Simulation summary

Q: What does HSE give for tetragonal Cu1 In2 P1 S2 (space group I-4m2)?
A: The calculated band-gap energy is 0.98 eV.

Task: estimate the r²SCAN result for orthorhombic tricalcium disilicate (space group Ima2).
Answer: average volume per atom 13.3 Å3/atom
As measured, it has a volume of 13.29 Å³/atom (diffraction).

Task: estimate the r2SCAN+rVV10 result for rhombohedral Cd4 Hg1 S5 (space group R3m).
Answer: calculated smallest direct band-gap energy Eg,dir 0.92 eV

Task: estimate the r²SCAN result for hexagonal Hf3 N2 Sn1(10-14) surface (space group P6₃/mmc).
Answer: work function 3.77 eV

Task: estimate the r²SCAN result for tetragonal Al1 Ge1 Na1 (space group P4/nmm).
Answer: average volume per atom 21.1 Å3/atom
When it is measured, the volume is 21.46 Å³/atom (diffraction).

Q: What does GGA-PBEsol give for monoclinic Cs1 Cu2 I4 La1 O1 (space group P2/m)?
A: The density is 5.36 g/cm^3.

Q: What does r²SCAN give for Mg2GaB (space group P-3m1)?
A: The density is 3.40 g/cm^3, the energy above the convex hull of competing phases is 75 meV per atom, the atomization energy per atom is 3.21 eV/atom and the N(EF) is 0.31 per eV per atom.

Q: What does r2SCAN+U+rVV10 give for monoclinic cuprous oxide (space group C2/m)?
A: The formation energy is -0.55 eV/atom.
As measured, Cu2O (Pn-3m) has a formation enthalpy of -39.8 kcal/mol (298 K).

Task: estimate the HSE result for rhombohedral O12 Sc2 Sr3 Te2 (space group R-3).
Answer: calculated band-gap energy 4.84 eV

Q: What does r²SCAN give for monoclinic Ca15 Eu1 O32 (space group Cm)?
A: The average volume per atom is 12.1 Å3/atom.

Task: estimate the r²SCAN result for the (001) surface of ThTiN2 (space group Pnma).
Answer: surface formation energy 2.03 J/m^2

Q: What does r²SCAN give for Sc8C5F3 (space group P-4m2)?
A: The shear modulus of elasticity is 100 GPa and the Young's modulus E is 238 GPa.

Q: What does r²SCAN give for monoclinic C12 In1 N24 Na23 (space group Cm)?
A: The density is 2.37 g/cm^3, the energy above the convex hull of competing phases is 24 meV per atom and the atomization energy per atom is 4.43 eV/atom.

Task: estimate the r²SCAN result for cubic Bi2 Pd1 (space group Pa-3).
Answer: formation energy -0.19 eV/atom

Q: What does r2SCAN+rVV10 give for orthorhombic Ba1 Ni1 O2 (space group Pnma)?
A: The formation energy is -2.11 eV/atom.

Q: What does HSE give for monoclinic Al2 Cs1 Rb1 Te4 (space group C2/c)?
A: The calculated smallest direct band-gap energy Eg,dir is 2.83 eV and the bandgap calculated with spin–orbit coupling (SOC) is 2.78 eV.

Task: estimate the r²SCAN result for tetragonal Al1 Co2 Ge1 Ta2(110) surface (space group P-4m2).
Answer: surface formation energy 2.40 J/m^2

Task: estimate the HSE result for triclinic As2 Ge2 O7 (space group P-1).
Answer: calculated smallest direct band-gap energy Eg,dir 5.22 eV and bandgap calculated with spin–orbit coupling (SOC) 5.18 eV

Task: estimate the r²SCAN result for trigonal Al11 Cu2 Pd24 Ta1 Zn10 (space group P-3m1).
Answer: formation energy -0.69 eV/atom

Task: estimate the r²SCAN result for CaHfN2 (space group R-3m).
Answer: calculated band-gap energy 0.87 eV

Task: estimate the r²SCAN result for Na6O(SeO4)2 (space group Fm-3m) (face: (1 0 0)).
Answer: (100) surface energy (lowest-energy termination) 0.49 J/m^2

Q: What does r²SCAN give for orthorhombic As8 Ca3 Fe8 La1 (space group P222)?
A: The magnetic moment is 0.00 Bohr magnetons per atom.

Q: What does r2SCAN, from the Fermi surface give for ScTi2W2NiCu3 (space group I4mm)?
A: The average plasma frequency ωp is 3.54 eV.

Q: What does r²SCAN give for orthorhombic Cu1 Ge2 N3(310) surface (space group Cmc2₁)?
A: The surface formation energy is 1.43 J/m^2.

Task: estimate the r2SCAN+rVV10 result for BaHo2Te4 (space group Pnma).
Answer: density 6.66 g/cm^3 and energy above the convex hull of competing phases -41 meV per atom

Q: What does r2SCAN+rVV10 give for the (20-1) surface of Rb6Cr2Se7 (space group C2)?
A: The surface formation energy is 0.22 J/m^2.

Q: What does r²SCAN give for Ti2RuBi (space group P4/nmm)?
A: The calculated band-gap energy is 0.00 eV.

Task: estimate the r2SCAN+rVV10 result for rhombohedral C1 Si1 Th2(10-11) surface (space group R-3m).
Answer: surface formation energy 1.30 J/m^2

Task: estimate the GGA-PBEsol result for orthorhombic Co1 Mo3 Pt2 (space group Pmma).
Answer: formation energy -0.24 eV/atom

Task: estimate the HSE result for cubic Be1 O2 Zn1 (space group Ia-3d).
Answer: calculated smallest direct band-gap energy Eg,dir 3.97 eV

Task: estimate the r²SCAN result for orthorhombic Ge1 N3 Sc4 Th1 (space group Cmcm).
Answer: average volume per atom 16.0 Å3/atom

Task: estimate the r²SCAN result for monoclinic Al1 Ca1 La1 O6 Ti1 (space group Pc).
Answer: density 5.24 g/cm^3, energy above the convex hull of competing phases 7 meV per atom and atomization energy per atom 6.66 eV/atom